Calculated properties

Calculations on monoclinic Ca2Os3O8 (space group Cm) with r2SCANh yield a mean atomic volume of 12 Å³/atom.
Calculations on trigonal Mn4Se3Br2 (space group P-3m1) with r2SCAN+rVV10 yield a mean atomic volume of 22 Å³/atom.
Calculations on orthorhombic TlPbF3 (space group Pnma) with DFT-HSE06 yield a mean atomic volume of 21 Å³/atom.
Calculations on GaTaO3 (space group R3m) with DFT-HSE06 yield a mean atomic volume of 13 Å³/atom.
With DFT-r2SCAN, we obtain for hexagonal Ti8Ga5N4 (space group P-6m2) a mean atomic volume of 13 Å³/atom.
In the lab, SrV2O6 (Pnma) shows a volume of 12.49 Å³/atom (diffraction). With DFT-r2SCAN, we obtain for SrV2O6 (space group Pnma) a mean atomic volume of 12 Å³/atom.
Calculations on triclinic Zn18InZr20N40 (space group P1) with DFT-r2SCAN yield a mean atomic volume of 13 Å³/atom.
Calculations on tetragonal BiCu15MgZn8Ge7S32 (space group P-4) with DFT-r2SCAN yield a mean atomic volume of 19 Å³/atom.
When Li2WO4 (C2/c) is measured, the volume is 10.36 Å³/atom (diffraction). Calculations on triclinic lithium tungstate (space group P-1) with DFT-r2SCAN yield a mean atomic volume of 12 Å³/atom.
Calculations on orthorhombic La2SnO (space group Cmcm) with DFT-r2SCAN yield a mean atomic volume of 28 Å³/atom.
Calculations on hexagonal Ni3SbAs (space group P-6m2) with DFT-r2SCAN yield a mean atomic volume of 14 Å³/atom.
Calculations on trigonal Sr2LaIn5As6 (space group P3m1) with r2SCAN+rVV10 yield a mean atomic volume of 28 Å³/atom.
Calculations on orthorhombic CsTaWO6 (space group Imma) with DFT-r2SCAN yield a mean atomic volume of 16 Å³/atom.
With r2SCAN+rVV10, we obtain for trigonal molybdenum sulfide selenide (space group P-3m1) a mean atomic volume of 20 Å³/atom.
Calculations on tetragonal CsB3H (space group I4/mmm) with r2SCAN+rVV10 yield a mean atomic volume of 15 Å³/atom.
Calculations on NaLa12Sn2VO24 (space group P1) with DFT-r2SCAN yield a mean atomic volume of 17 Å³/atom.